Calculated properties

Formula	Symmetry	Case	observed	Functional	Remark	Result
TiIr₂PtSi₄	Pm	[010] axis strained uniaxially by -3%	-	SCAN	-	density of states within about 0.2 eV of the Fermi energy 0.459 states/eV per atom
ScFeGe	P6̄2m	[0001] axis strained uniaxially by -1.6%	ScFeGe (P-62m): ordered moment = 0.53 μB (for Fe, at 4 K, by neutron diffraction, on a single crystal)	PBE	-	density of states within about 0.2 eV of the Fermi energy 1.049 states/eV per atom; spin polarization near the Fermi level -50.02 %; largest atomic spin magnetic moment 1.906 μB; E_strained − E_unstrained 1.619 meV atom⁻¹; uniaxial stress σ (positive in tension) -1.644 GPa
Ga₆N₅P	Cm	+4.5% (001) biaxial strain, out-of-plane dimension fixed	-	MACE-MPA-0 (machine-learned potential)	-	E_strained − E_unstrained 38.47 meV atom⁻¹; ⟨σ_∥⟩ (tension positive) 9.503 GPa
ordered Sn₀.₅Ge₀.₅O₂	Cmmm	-	-	GW (G0W0@PBE)	-	computed minimum direct band gap 2.662 eV
germania (GeO₂)	C2/c	-	GeO2 (rutile, P42/mnm): band gap = 4.6 eV	HSE06@PBE	-	computed E_g 5.21 eV
cubic perovskite potassium nickel trifluoride	Pm3̄m	-	-	RPBE	-	cell volume per atom 14.1 A^3/atom
WHfSi₂O₈	Imm2	-	-	SevenNet-0+D3(BJ) (machine-learned potential)	without LO-TO splitting	top zone-centre optical mode 863 1/cm
Sr2Pd4As2SbP	P4mm	+1.6% biaxial strain in the (100) plane	-	PBE	-	cell volume per atom 21.1 A^3/atom
NbRu	P4/mmm	[110] axis strained uniaxially by -1.2%	-	PBEsol	-	avg. transverse strain ε_T 0.482 %
YNbO4	P-4m2	-	YNbO4 (M fergusonite (monoclinic), C2/c): highest zone-centre phonon = 832 cm⁻¹ (Raman-active modes only, Raman spectroscopy)	SevenNet-l3i5 (machine-learned potential)	without LO-TO splitting	top zone-centre optical mode 635 1/cm
BiNbSe₄	P6̄m2	-	-	LDA	-	density of states within about 0.2 eV of the Fermi energy 0.854 states/eV per atom
W3SnSe5Te3	Pm	-3% uniaxial strain along [010]	-	PBE+D3(BJ)	-	computed E_g 0.00 eV
KCuCoF₅	Imma	-	-	PBE+U	-	a 6.145 angstrom; b lattice parameter 7.404 angstrom; lattice parameter c 10.49 angstrom
TaSTe	P-6m2	-	-	optB88-vdW	-	ΔH_f -0.77 eV atom⁻¹
Pb₂HfTiO₆	Amm2	-	-	r2SCAN	-	lowest zone-center optical phonon frequency (negative if imaginary) -50.70 1/cm
LaMg₂	P6₃/mmc	-	-	r2SCAN+D3(BJ)	-	density of states within about 0.4 eV of the Fermi energy 0.943 states/eV per atom
L12 PtNi₃	-	external pressure of 8 GPa	-	PET-OMat-S (machine-learned potential)	without LO-TO splitting	top zone-centre optical mode 276 1/cm
K₂AgNbS₄	Fddd	-	-	r2SCAN	-	ΔH_f -1.19 eV atom⁻¹
ordered Si₀.₅Ge₀.₅	P3̄m1	-	Si0.5Ge0.5 (diamond-type random alloy, Fd-3m): highest zone-centre phonon = 490 cm⁻¹ (film, 300 K, Raman scattering)	GFN1-xTB (tight binding)	without LO-TO splitting	top zone-centre optical mode 385 1/cm
Ga₄TeSe₂S	P3m1	-	-	PBE+D3(BJ)	-	cell volume per atom 24.9 A^3/atom
titanium orthosilicate (TiSiO₄)	P2	-	-	PBE	doubtful	directional harmonic mean hole mass ⟨1/m_h*⟩⁻¹ 2.314 m_e
TaNb2VO10	Pm	-	-	PET-OMat-S+D3(BJ) (machine-learned potential)	-	lowest zone-center optical phonon frequency (negative if imaginary) 14.45 1/cm
FeRu	Pm3̄m	+2% (001) biaxial strain, out-of-plane dimension fixed	-	PBEsol	-	magnetic moment 0.00 Bohr magnetons per atom
BaGd	Pm-3m	+2% biaxial strain in the (001) plane, other dimensions held	-	LDA	-	magnetic moment 3.73 Bohr magnetons per atom
Al₃Ti₂	R3̄m	-	-	EAM (force field)	-	lowest zone-center optical phonon frequency (negative if imaginary) 54.64 1/cm
AgZnSi	P-6m2	-	-	optB88-vdW	-	ΔH_f 0.28 eV atom⁻¹
Ge₂SbScS₅	P3m1	-	-	LDA	-	computed E_g 0.72 eV
iron(III) niobate (FeNbO₄)	F222	-	FeNbO4 (alloy, Pbcn): band gap = 2.08 eV (photoelectrochemical spectral response)	PBEsol	-	computed E_g 0.64 eV
ZnSc2S2Se2	Cmm2	-	-	LDA	-	D_calc 3.664 g cm⁻³; avg. NN distance r_NN 2.378 angstrom; a 8.014 angstrom; b lattice parameter 8.078 angstrom; lattice parameter c 5.283 angstrom; Sc-site bond length averaged over the 4 nearest neighbours 2.477 angstrom
diamond-structure lead	Fd3̄m	-	Pb (Fm-3m): density = 11.34 g/cm³ (cast)	PBEsol	-	D_calc 8.382 g cm⁻³; avg. NN distance r_NN 2.987 angstrom; a 6.899 angstrom; Pb-site bond length averaged over the 4 nearest neighbours 2.987 angstrom
lithium antimonate (LiSbO₃)	R3̄	-	-	HSE06@PBE	-	computed minimum direct band gap 5.069 eV
copper gallium diselenide (CuGaSe₂)	P4/mmm	-	-	r2SCAN	doubtful: it includes the strain energy of another functional's geometry	total energy with respect to the I4̄2d structure 274.0 meV atom⁻¹